DFT results

* Ti2TaC (P6_3/mmc): PET-OMat-S (machine-learned potential) (remark: doubtful: the cell is unstable against strain in DFT) bulk modulus 157 GPa
* LaNiO2 (P4/mmm), +0.8% uniaxial strain along [001]: MACE-MPA-0 (machine-learned potential) energy relative to the unstrained cell 0.374 meV/atom, uniaxial stress, positive in tension 1.073 GPa
* Ce3Ni2B2N3 (I4/mmm), +0.5% biaxial strain in the (001) plane: PET-OMat-S (machine-learned potential) energy relative to the unstrained cell 0.562 meV/atom, mean in-plane stress, positive in tension 1.383 GPa
* Fe4IrGa5 (P4/mmm), on the lattice of Fe4IrAl5: PBEsol density of states within about 0.2 eV of the Fermi level 0.889 states/eV per atom, spin polarisation near the Fermi level -64.68 %, largest spin moment on one atom 0.792 μB
* Mg3GaSn4 (Pmmm), +0.5% biaxial strain in the (001) plane: PBEsol volume 23.0 Å³ per atom
* Pd3Al (Pm-3m): WC elastic constant C44 97.76 GPa, Poisson's ratio (Hill average) 0.351, longitudinal speed of sound in a polycrystal 5.236 km/s, transverse speed of sound in a polycrystal 2.506 km/s, elastic Debye temperature 345.2 K
* ZrTiPd2Si2 (R3m): PBEsol volume 17.4 Å³ per atom
* CaMn2Bi2 (P-3m1): r2SCAN (remark: not the ground state) volume 29.1 Å³ per atom
* MgCuF6 (C2/m): WC computed band gap 0.00 eV
* La2AsBr2 (P-3m1): RPA@r2SCAN formation energy -1.98 eV per atom
* Co3PdPt2 (Amm2), no spin: PBEsol volume 12.5 Å³ per atom
* Pb2GeCl6 (R-3m): HSE06 computed smallest direct gap 3.624 eV, hole mass (harmonic mean over directions) 1.713 m_e
* Ca2ZnSi (Fm-3m): PBEsol bulk modulus 45 GPa
* ZnP2 (R3m), +0.5% biaxial strain in the (11-20) plane: r2SCAN computed band gap 0.00 eV [experimental value: unstrained ZnP2 (P41212): band gap 2.21 eV (optical spectra)]
* V2Cu (Fmmm), +0.8% biaxial strain in the (001) plane: r2SCAN computed band gap 0.00 eV
* Ba3Be3As2PH3 (R3), +1.6% biaxial strain in the (10-10) plane: PET-OMAD-S (machine-learned potential) volume 17.9 Å³ per atom
* SrHOCl (C2/m): optB88-vdW computed smallest direct gap 4.952 eV
* Ta5WMo6 (Immm): WC density of states within about 0.4 eV of the Fermi level 0.618 states/eV per atom
* MnNb2O6 (P4_2/mnm): PBEsol (remark: without LO-TO splitting) highest zone-center phonon frequency 807 cm⁻¹
* W2Ru5Pt (Amm2): PET-OMat-S (machine-learned potential) shear modulus (Hill average) 150.0 GPa, Young's modulus (Hill average) 382.7 GPa, Poisson's ratio (Hill average) 0.276, longitudinal speed of sound in a polycrystal 5.623 km/s, transverse speed of sound in a polycrystal 3.129 km/s, elastic Debye temperature 425.7 K
* MgCd5Se6 (P-62m), on the lattice of Ca5MgSe6: vdW-DF-cx density of states within about 0.4 eV of the Fermi level 0.211 states/eV per atom
* V6C3N (R3): PET-MAD-S 1.6 (machine-learned potential) shear modulus (Hill average) 127.5 GPa, Young's modulus (Hill average) 326.6 GPa, elastic constant C11 403.0 GPa, elastic constant C12 167.6 GPa, elastic constant C13 173.6 GPa, elastic constant C33 404.2 GPa
* MgMn5Se6 (P-62m): r2SCAN largest spin moment on one atom 4.492 μB
* Cu2CoHfSe4 (I-42m): PBEsol density of states within about 0.2 eV of the Fermi level 0.394 states/eV per atom, spin polarisation near the Fermi level -96.41 %, largest spin moment on one atom 1.989 μB
* BaAu2SiS3Se (P1): LDA computed band gap 0.99 eV
* ZrSc2Pt3Hg3 (Amm2): HSE12 density of states within about 0.2 eV of the Fermi level 0.483 states/eV per atom
* L12 PtCu3, -1% biaxial strain in the (110) plane: HSE06 computed band gap 0.00 eV [experimental value: unstrained PtCu3 (ordered L1_2, Pm-3m): band gap 0 eV (metallic, no gap)]
* Zr4SnC2Sb (P-6m2): PET-OMat-S (machine-learned potential) volume 18.1 Å³ per atom
* ScNbMnFe (P4_2/mmc), +1.5% biaxial strain in the (001) plane: AM05 density of states within about 0.2 eV of the Fermi level 0.966 states/eV per atom, spin polarisation near the Fermi level -44.94 %, largest spin moment on one atom 0.464 μB, energy relative to the unstrained cell 6.525 meV/atom, mean in-plane stress, positive in tension 4.988 GPa
* CN (Pnnm), at 4 GPa: rSCAN hole mass (harmonic mean over directions) 0.606 m_e
* TiCoNi2 (P4/mmm), +1% biaxial strain in the (001) plane: PBEsol density of states within about 0.2 eV of the Fermi level 0.831 states/eV per atom, mean Fermi velocity 1.985 10⁵ m/s, spin polarisation near the Fermi level -56.13 %, largest spin moment on one atom 0.556 μB, magnetocrystalline anisotropy (positive for an easy axis) -0.006 meV/atom, magnetocrystalline anisotropy per volume (positive for an easy axis) -0.085 MJ/m³
* Ba2Cu2BiSb (P-4m2): optB86b-vdW formation energy -0.47 eV per atom